Calculated properties

- Mn₂V₂O₇ in C2/m: r2SCAN G_VRH 38.86 GPa, Hill-averaged Young's modulus 104.4 GPa, maximum local spin moment 3.975 μ_B, isotropic Poisson ratio (VRH) 0.343, vL (polycrystal) 6.422 km s⁻¹, polycrystalline transverse sound velocity 3.139 km s⁻¹ [experiment: Mn2V2O7 (alpha, triclinic, P-1): ordered moment = 5.19 μB (single crystal, for Mn, 4 K, single-crystal neutron diffraction refinement)]
- Hf4Zr2C5N in Cm: PET-OMat-S (machine-learned potential) G_VRH 171.7 GPa, Hill-averaged Young's modulus 413.3 GPa, max. Γ phonon freq. (computed cell) 674.5 cm-1, energy relative to the composition-weighted average of Hf₂ZrN₃ and Hf₂ZrC₃ in their C2/m forms -40.56 meV/atom, isotropic Poisson ratio (VRH) 0.203, vL (polycrystal) 6.571 km s⁻¹
- GeTiN₂O in P2₁: SevenNet-0 (machine-learned potential) G_VRH 35.58 GPa, Hill-averaged Young's modulus 92.97 GPa, max. Γ phonon freq. (computed cell) 822.8 cm-1
- As3P in R-3m: PBE+D3(BJ) G_VRH 43.17 GPa, Hill-averaged Young's modulus 103.5 GPa, elastic tensor component C11 150.4 GPa, elastic tensor component C12 42.76 GPa, elastic tensor component C13 31.47 GPa, elastic tensor component C33 59.84 GPa
- GeSb2Se4 in R3m: rev-vdW-DF2 G_VRH 24.31 GPa, Hill-averaged Young's modulus 60.24 GPa, elastic tensor component C11 87.47 GPa, elastic tensor component C12 24.64 GPa, elastic tensor component C13 24.15 GPa, elastic tensor component C33 43.94 GPa
- TaNbCN in Cm: PET-OMAD-S (machine-learned potential) G_VRH 165.3 GPa, Hill-averaged Young's modulus 415.6 GPa, max. Γ phonon freq. (computed cell) 599.2 cm-1, energy relative to the composition-weighted average of TaNbN₂ and TaNbC₂ in their Pmm2 forms -46.88 meV/atom
- ScZrRu3Ni3 in P-4m2: MACE-MPA-0 (machine-learned potential) G_VRH 66.23 GPa, Hill-averaged Young's modulus 175.2 GPa, elastic tensor component C11 211.1 GPa, elastic tensor component C12 132.4 GPa, elastic tensor component C13 144.6 GPa, elastic tensor component C33 221.6 GPa
- K5Sr2Bi3 in I4/mmm: PBEsol G_VRH 9.42 GPa, Hill-averaged Young's modulus 23.45 GPa, elastic tensor component C11 28.92 GPa, elastic tensor component C12 10.89 GPa, elastic tensor component C13 9.22 GPa, elastic tensor component C33 22.73 GPa